Simulation summary

Calculations on LiAcNH in P4/nmm with HSE06 yield a computed VBM–CBM gap of 1.3 eV.

With r2SCAN, we obtain for orthorhombic Yb3Pt2Ga9 in No. 71 an interband ε2 at 0.5 eV of 65, an interband ε2 at 0.75 eV of 55, an interband ε2 at 1 eV of 35, an interband ε2 at 1.25 eV of 28, an interband ε2 at 1.5 eV of 37 and an interband ε2 at 2 eV of 28.

Calculations on hexagonal Rb4K2BiSb in No. 187 with r2SCAN shifted to the HSE06 gap+SOC yield a computed absorption onset energy minus bandgap of 0.24 eV, an optical absorption edge at 10 μm⁻¹ (direct transitions only) of 1.53 eV, an absorption coefficient at 589 nm from direct transitions of 24 per μm and an ideal solar conversion efficiency of a 0.5 micron thick PV cell without phonon-assisted absorption of 4.4 %.

With r2SCAN, we obtain for cubic Rb2PmPuO6 in No. 225 an energy separation to the next valence band of the same spin of 0.00 eV.

Calculations on CsTi2OTe2 in P4/mmm with r2SCAN+rVV10 yield a cell volume per atom of 25 A^3/atom.

With r2SCAN, we obtain for CrPd4Cu3 in P4/mmm a DOS at the Fermi level of 0.48 per eV per atom.

Calculations on rhombohedral Tl2HgNpCl6 in No. 146 with r2SCAN+rVV10 yield an electron DOS effective mass of 18 m_0, an effective density of states in the conduction band at 300 K of 2e+21 cm^-3, an energy offset of the next same-spin conduction band of 0.01 eV, a separation between Ec↑ and Ec↓ of 0.46 eV, an effective mass of holes of 5.0 m_0 and a density of states effective mass of holes of 3.6 m_0.

With r2SCAN, we obtain for triclinic SrAu6Al3 in No. 1 a ρ × λ (worst axis) of 25.0 ×10⁻¹⁶ Ω m².

With r2SCAN, we obtain for rhombohedral Sc3Pd2Al7 in No. 166 an absorption cross section per unit volume of a small sphere in water from 400 to 700 nm of 14 μm²/μm³ and an absorption cross section per unit volume of a small sphere in water from 700 to 1350 nm of 6.9 μm²/μm³.

Calculations on TlMoBr6 in P-1 with HSE06 yield a computed lowest direct bandgap of 1.00 eV.

With r2SCAN+rVV10, we obtain for Y2InBi in Cmcm an interband ε2 at 0.5 eV of 14, an interband ε2 at 0.75 eV of 12, an interband ε2 at 1 eV of 15, an interband ε2 at 1.25 eV of 15, an interband ε2 at 1.5 eV of 15 and an interband ε2 at 2 eV of 14.

With r2SCAN, we obtain for orthorhombic Ca2SnO4 (calcium orthostannate) in No. 55 a rigidity modulus of 71.1 GPa, a Young's modulus of 181 GPa, a Poisson ratio (ν) of 0.27, a mass per unit volume of 4.79 g/cm3, a bulk modulus of elasticity of 132 GPa and an elastic anisotropy (universal index) of 0.37. Measurements on it find a bulk modulus of 125 GPa (orthorhombic Pb2PtO4-type, 300 K, high-pressure synchrotron powder XRD).

With r2SCAN, we obtain for orthorhombic LiEuTiO4 in No. 57 a nearest-neighbour Ti–O distance of 1.77 angstrom, a nearest-neighbour Li–O distance of 1.98 angstrom and a nearest-neighbour Eu–O distance of 2.27 angstrom.

With r2SCAN+rVV10, we obtain for monoclinic Ag2Al2Te3Se in No. 5 a zz component of the Se electric-field-gradient tensor in its principal axis system of -11.7 ×10²¹ V/m² and an asymmetry parameter η of the Se EFG tensor of 0.78.

With r2SCAN, we obtain for NaCl-type praseodymium nitride a mean Bader charge on praseodymium atoms of 1.84 e and a mean Bader charge on nitrogen atoms of -1.84 e.

With r2SCAN, we obtain for tetragonal NbS (niobium monosulfide) in No. 109 a Nb 4d projected DOS at the Fermi level (states/eV per Nb atom) of 0.86 and a S 3p projected DOS at the Fermi level (states/eV per S atom) of 0.11.

With r2SCAN, we obtain for AcIrSbO in P4/nmm a mean Bader charge on actinium atoms of 2.11 e, a mean Bader charge on iridium atoms of -0.75 e, a mean Bader charge on antimony atoms of 0.09 e and a mean Bader charge on oxygen atoms of -1.45 e.

Calculations on monoclinic LiCaUN3 in No. 11 with HSE06 yield a computed lowest direct bandgap of 2.73 eV, a computed band gap including spin-orbit coupling of 2.37 eV and a computed smallest direct gap including spin–orbit coupling (SOC) of 2.44 eV.

Calculations on triclinic C20H22Br2N2O2 in No. 2 with r2SCAN+SOC yield a spin splitting of the valence band of 0.00 meV, a valence-band linear Rashba/Dresselhaus spin-splitting coefficient of 0.00 eV Å, an energy separation of the spin-split conduction bands of 0.00 meV and a linear spin-splitting coefficient of the conduction band of 0.00 eV Å.

With r2SCAN, we obtain for tetragonal Sc2NiIn in No. 123 a Sc 3d projected DOS at the Fermi level (states/eV per Sc atom) of 0.54, a Ni 3d projected DOS at the Fermi level (states/eV per Ni atom) of 0.45, an In 5s projected DOS at the Fermi level (states/eV per In atom) of 0.028 and an In 5p projected DOS at the Fermi level (states/eV per In atom) of 0.28.

With r2SCAN, we obtain for tetragonal TaW4 in No. 87 a bulk modulus of 296 GPa.

With r2SCAN, we obtain for hexagonal La3ZrP5 in No. 193 an average volume of lanthanum atoms by Bader partitioning of 20.7 Å³, an average volume of zirconium atoms by Bader partitioning of 13.1 Å³ and an average volume of phosphorus atoms by Bader partitioning of 25.4 Å³.

With r2SCAN, we obtain for orthorhombic La2Cu3Ag in No. 69 a computed VBM–CBM gap of 0.0 eV.

Calculations on hexagonal Ho5Tl3 in No. 193 with r2SCAN yield an absorption cross section per unit volume of a small sphere in water from 400 to 700 nm of 21 μm²/μm³ and an absorption cross section per unit volume of a small sphere in water from 700 to 1350 nm of 5.6 μm²/μm³.

With r2SCAN, we obtain for orthorhombic ordered Ba0.5Sr1.5Si in No. 26 a linear pressure coefficient of Eg of -43.9 meV/GPa, a computed bandgap volume deformation potential αV of 1.30 eV, a computed volume deformation potential of the minimum direct band gap of 1.30 eV and a bulk modulus of elasticity of 29.6 GPa.

Calculations on tetragonal Mn2Fe in No. 139 with r2SCAN yield an occupation n_3d per Mn atom of 5.7, an occupied Mn 3d band centre relative to EF of -2.54 eV, an occupation n_3d per Fe atom of 6.8 and an occupied Fe 3d band centre relative to EF of -2.39 eV.

With r2SCAN, we obtain for RuSi in P21/c a plasma energy of 3.29 eV, a root-mean-square Fermi velocity of 3.40 ×10⁵ m/s, a bulk resistivity × electron mean free path of 16.9 ×10⁻¹⁶ Ω m², a minimum plasma frequency of 2.25 eV, an ωp,max of 4.06 eV and a product of bulk resistivity and mean free path (ρ0λ) along the optimal axis of 11.9 ×10⁻¹⁶ Ω m².

With r2SCAN, we obtain for LaZr8 in I4/mmm an average volume of lanthanum atoms by Bader partitioning of 26.7 Å³ and an average volume of zirconium atoms by Bader partitioning of 24.0 Å³.

Calculations on monoclinic K2AcNpSe4 in No. 10 with r2SCAN+rVV10 yield a computed VBM–CBM gap of 1.1 eV.

With r2SCAN, we obtain for tetragonal Pd5ZnIn4 in No. 123 an interband ε2 at 0.5 eV of 68, an interband ε2 at 0.75 eV of 20, an interband ε2 at 1 eV of 7.3, an interband ε2 at 1.25 eV of 3.9, an interband ε2 at 1.5 eV of 2.5 and an interband ε2 at 2 eV of 4.0.

Calculations on monoclinic Rb3AlF6 in No. 12 with r2SCAN yield a nearest-neighbour Al–F distance of 1.82 angstrom and a nearest-neighbour Rb–F distance of 2.67 angstrom.

With r2SCAN+U, we obtain for tetragonal CuMnTeO6 in No. 102 a computed band gap of the insulating spin channel of 2.24 eV.